| crystal | symmetry | theory | E_form [eV atom⁻¹] | observed |
|---|---|---|---|---|
| NaOH·H2O | Pbca | DFT (r2SCAN) | -1.26 | formation enthalpy = -732.7 kJ/mol for NaOH(H2O) (298 K) |
| RbSc3Ru2Sn | I4/mmm | DFT (r2SCAN) | -0.50 | - |
| GdCu8Cd3GaGe3Te4Se12 | Pm | r²SCAN+rVV10 | -0.45 | - |
| Pd3Au3Zn2Al4 | Immm | DFT (r2SCAN) | -0.55 | - |
| Bi2Cd3OF10 | C2 | r²SCAN+rVV10 | -2.44 | - |
| Ra2Pa2O7 | Cmcm | DFT (r2SCAN) | -3.60 | - |
| Ge3B7As3N7 | P-3 | DFT (r2SCAN) | -0.98 | - |
| LiBiMg7Sn3O16 | P2 | DFT (r2SCAN) | -2.33 | - |
| Ag8In8SbTe7S7I | P1 | HSEsol | -0.39 | - |
| BP | R3m | hybrid DFT (HSE06) | -0.49 | BP (F-43m): formation enthalpy = -115.5 kJ/mol (298 K, fluorine combustion calorimetry) |
| CdGeN2 | Pna21 | hybrid DFT (HSE06) | 0.00 | - |
| Ni3Si | I-4 | DFT (r2SCAN) | -0.35 | Ni3Si (L12, Pm-3m): formation enthalpy = -148.5 kJ/mol |
| La2WO6 | P212121 | DFT (r2SCAN) | -3.25 | La2WO6 (phase not stated): formation enthalpy = -2807 kJ/mol, or -3.233 eV/atom |
| Tl2Sn2O7 | Fd-3m | HSEsol | -1.22 | - |
| Cu2C3Se2 | P21/m | DFT (r2SCAN) | -0.03 | - |
| TiWB2 | Cmcm | DFT (r2SCAN) | -0.72 | - |